Compound, Space group, Case, Method, Result, lab value
LiVSi2O6 pyroxene, -, -, r2SCANh, computed band-gap energy 2.60 eV, -
Fe3CoPt2, P4/mmm, -, DFT-PBE, D_calc 12.97 g/cc; E_hull (compound itself excluded from the hull) 29 meV atom⁻¹; energy of cohesion 5.29 eV/atom; DOS at E_F 0.75 per eV per atom, -
Si4H11Cl3, P1, -, r2SCAN+D4, magnetic moment per atom 0.00 Bohr magnetons per atom, -
KBH4S4, Cc, -, DFT (r2SCAN), magnetic moment per atom 0.00 Bohr magnetons per atom, -
Cu3Ir4O12, Im-3, "double counting: following, kelvin: 600", "PBEsol+DMFT at 600 K, paramagnetic", PM-state E_gap (DMFT) 0.0 eV; DMFT mass enhancement 1.0; DMFT-calculated electronic heat capacity coefficient per f.u. 62.4 mJ/(mol K²); largest long-lived local moment along one axis in paramagnetic DMFT 0.0 μ_B; largest DMFT instantaneous on-site magnetic moment (z component) 0.31 μ_B, -
CsRbCr2Br6, P21, -, r2SCAN+rVV10, formation energy -1.43 eV/atom, -
KCoMn2O6, Cmcm, transition: Curie, r2SCAN+U fit to orders, Curie-Weiss temperature from energy mapping 18 K, -
TaIrGe, Pnma, -, DFT (r2SCAN), formation energy -0.40 eV/atom, -
TiVN2, R-3m, -, DFT (r2SCAN), bulk modulus (K) 271 GPa; shear modulus μ 194 GPa; Young's modulus of elasticity 469 GPa, -
Mn2GeO6, P-421m, -, DFT (r2SCAN), D_calc 5.57 g/cc; energy of cohesion 4.98 eV/atom, -
LiInGeSe4, I-4, -, r2SCAN+rVV10, computed band-gap energy 2.31 eV, -
Ti4MoAl4, I4/mmm, -, DFT (r2SCAN), formation energy -0.32 eV/atom, -
K2TiAt2I4, P4/mnc, -, r2SCAN+rVV10, D_calc 4.95 g/cc; E_hull (compound itself excluded from the hull) 9 meV atom⁻¹, -
KLaF4, R-3m, -, DFT (r2SCAN), D_calc 3.94 g/cc; E_hull (compound itself excluded from the hull) 44 meV atom⁻¹; energy of cohesion 5.36 eV/atom, -
VPS3, P-31m, -, r2SCAN+rVV10, volume 19.3 Å3/atom, -
MnFeSi, Pnma, -, DFT (r2SCAN), maximum local moment m_max 3.14 μ_B; μ_0M_s 1.60 T; absolute value of the spin polarization at E_F 42 %; energy of the lowest non-ferromagnetic order relative to the ferromagnetic state 129 meV per magnetic atom, -
Cs3Na3Se4Cl2, P-62m, -, DFT (r2SCAN), formation energy -1.37 eV/atom, -
NaClF2, C2/m, -, DFT (r2SCAN), E_hull (compound itself excluded from the hull) 3 meV atom⁻¹, -
FeCo4, P63/mmc, -, DFT (r2SCAN), formation energy 0.02 eV/atom, -
LuCoZnGa4, P4/mmm, -, DFT (r2SCAN), volume 16.2 Å3/atom, -
Fr2TeAt6, P-3m1, -, r2SCAN+rVV10, volume 48.5 Å3/atom, -
CrBr2, C2/m, "u: 6.3, double counting: following, kelvin: 600", PBEsol+DMFT at 600 K with U = 6.3 eV, "magnetic-ion character at the poorer band edge in DMFT, set to 0 if gapless or if a wide band determines the gap 64 %", -
Pd5In3, Pbam, -, DFT-PBE, volume 17.2 Å3/atom, volume 16.35 Å³/atom (diffraction)
Na2BiSb, P21/c, -, r2SCAN+rVV10, formation energy -0.39 eV/atom, -
Li8B2N4(CN2), C2/m, -, r2SCAN+rVV10, formation energy -0.89 eV/atom, -
TlMoCl6, R-3, -, r2SCAN+U+rVV10, D_calc 4.44 g/cc, -
Sc(OH)2Br, Pna21, -, r2SCAN+rVV10, magnetic moment per atom 0.00 Bohr magnetons per atom, -
MnP4, C2/c, -, r2SCAN+rVV10, formation energy -0.35 eV/atom, -
CuNi2O4, P2/m, -, DFT (r2SCAN), formation energy -0.95 eV/atom, -
TlBaSnSbTe5, Cmc21, -, r2SCAN+rVV10, magnetic moment per atom 0.00 Bohr magnetons per atom, -
Zr6RhPd2, I4/mcm, -, DFT (r2SCAN), volume 20.0 Å3/atom, -
CaCoTc2O6, R3, -, r2SCAN+U, maximum local moment m_max 2.55 μ_B; μ_0M_s 0.00 T; energy of the lowest non-ferromagnetic order relative to the ferromagnetic state -96 meV per magnetic atom, -